## Ta₅NbIr₄Pt₂Al₄Sb₂ in C2, monoclinic
r²SCAN results
density ρ: 12.31 g cm⁻³
ΔE vs. competing phases: 67 meV per atom
atomisation energy per atom: 6.53 eV atom⁻¹

## FeAuO₃ in Pnma, orthorhombic
r2SCAN+U results
maximum atomic magnetic moment μ_max: 3.76 μ_B
saturation magnetic polarisation Js: 0.00 T
energy of the lowest non-ferromagnetic order relative to the ferromagnetic state: -189 meV per magnetic atom

## Pb₄ZnBeSi₄O₁₄ in P4̄, tetragonal
HSE06 results
calculated band gap: 4.3 eV

## TlIn₂Ga₂O₆(AsO₄) in R3̄, rhombohedral
HSE06 results
calculated minimum vertical gap between the valence and conduction bands: 2.61 eV
calculated energy gap including spin-orbit interaction: 2.52 eV

## Na₃Sn₂GeP₃ in Cm, monoclinic
r2SCAN+rVV10 results
volume per atom: 24 A^3/atom

## Ti₂V₂WCd₃ in P4/mmm, tetragonal
r²SCAN results
mean specific surface energy of the Wulff polyhedron: 1.26 J m-2
fractional area of the dominant set of symmetry-equivalent faces on the Wulff polyhedron: 47 %
flatness of the minimum-surface-energy crystal shape: 2.06
elongation of the Wulff shape: 1
sphericity of the equilibrium crystal shape: 0.85
formation energy at a particle size of 5 nm: 0.175 eV atom⁻¹

## MnNi₃ in I4/mmm, tetragonal
r²SCAN results
remark: the magnetic order is undecided
magnetic moment: 1.4 μ_B/atom
measured: MnNi3 (Cu3Au(L1_2) type, ordered, Pm-3m): saturation moment per atom 1.1 μB (extrapolated to 0 K, highest reported value)

## Nb₅B₂HSe in I4/mcm, tetragonal
r²SCAN results
density ρ: 8.13 g cm⁻³
atomisation energy per atom: 6.10 eV atom⁻¹
Fermi-level density of states: 0.432 per eV per atom

## L10 MnPd
r²SCAN results
volume per atom: 15 A^3/atom
measured: volume 14.84 Å³/atom (diffraction)

## LiCdGaS3 in Pnnm, (010) surface
r2SCAN+rVV10 results
ionisation potential from a semi-local functional: 6.63 eV
EA (semi-local DFT): 4.98 eV

## alpha-Fe₂O₃ in R3̄c, rhombohedral
r2SCAN+U+rVV10 results
density ρ: 5.27 g cm⁻³
measured: density 5.1 g/cm³ (293 K)

## RhCuAl₂ in Cmme, orthorhombic, (1 1 1) slab
r²SCAN results
E_surf: 1.9 J m-2

## CaNiSi₂ in Cmcm, orthorhombic, (1 3 1) slab, non-spin-polarized
PBEsol results
E_surf: 1.3 J m-2

## Li₄BaSrCaSi₂N₆ in C2, monoclinic, (0 0 1) slab
r²SCAN results
E_surf: 1.0 J m-2

## Pb₅Bi₄Te₅ in Imm2, orthorhombic, non-spin-polarized
r2SCAN+rVV10 results
calculated band gap: 0.1 eV

## BiMo2O7 in P2/c
r²SCAN results
density ρ: 6.39 g cm⁻³
ΔE vs. competing phases: 40 meV per atom
atomisation energy per atom: 5.25 eV atom⁻¹

## B2 VRu, (2 1 1) slab
r²SCAN results
E_surf: 2.7 J m-2

## Cs12(HF)(SH)6(SeH)4Te in Pm
r2SCAN+rVV10 results
volume per atom: 27 A^3/atom

## FeCoB in P4/mbm, tetragonal, (2 1 1) slab, slab: large
RPBE results
C adsorption energy (RPBE): 1.81 eV
O adsorption energy (RPBE): -0.57 eV
RPBE adsorption energy difference E_ads(C) − E_ads(O): 2.38 eV

## BaO in P4/nmm, tetragonal
r²SCAN results
density ρ: 6.21 g cm⁻³
ΔE vs. competing phases: 110 meV per atom
atomisation energy per atom: 5.09 eV atom⁻¹
measured: BaO (Fm-3m): cohesive energy 235 kcal/mol (atomization energy per formula unit); BaO (rock salt, Fm-3m): density 5.992 g/cm³ (298 K, X-ray density)

## Ca₄PdSe₃ in R3̄m, rhombohedral
HSE06 results
calculated minimum vertical gap between the valence and conduction bands: 1.02 eV
calculated energy gap including spin-orbit interaction: 0.85 eV

## Sc₂Nb₅C₅ in P1̄, triclinic, neutral C vacancy, C-rich regime
r²SCAN results
defect formation enthalpy ΔHf: 2.0 eV

## SrCaTiO₄ in Pbcm, orthorhombic
r²SCAN results
density ρ: 4.38 g cm⁻³
ΔE vs. competing phases: 39 meV per atom
atomisation energy per atom: 6.18 eV atom⁻¹

## Zn₂Be₃Te₅ in P2₁, monoclinic
r²SCAN results
magnetic moment: 0.0 μ_B/atom

## Mg₂Pt₃O₆(OH)₄ in R3̄, rhombohedral
r²SCAN results
magnetic moment: 0.0 μ_B/atom

## GaAl₃O₆ in R3, rhombohedral, interstitial Cl
the study of a defect (r2SCAN, against HSE06's band edges) results
defect formation energy for a midgap Fermi level, minimized over the allowed atomic chemical potentials: 10.72 eV
chlorine interstitial defect formation energy relative to the pure element, with the Fermi level at midgap: 9.52 eV

## Ni₂PtGa₃ in P2₁2₁2₁, orthorhombic
r²SCAN results
magnetic moment: 0.0 μ_B/atom

## Mg2TiO4 in P4122
r2SCAN+U results
magnetic moment: 0.0 μ_B/atom

## CsC₆O₃NH₄ in P2₁/c, monoclinic
derived from HSE06, and from the study of self-trapping (r2SCAN, with the carrier's self-interaction removed), with any spin-orbit correction results
calculated energy gap, corrected for any spin-orbit coupling, minus the depth of the self-trapped hole (STH) state measured from the VBM: 2.11 eV

## Ti6GaC in R-3
r²SCAN results
B0: 128 GPa

## Lu3As5O12 in R3, (01-12) surface
r²SCAN results
E_surf: 0.8 J m-2

## La₁₁AgTa₄O₂₈ in P2/m, monoclinic, (0 0 1) slab
r²SCAN results
E_surf: 1.0 J m-2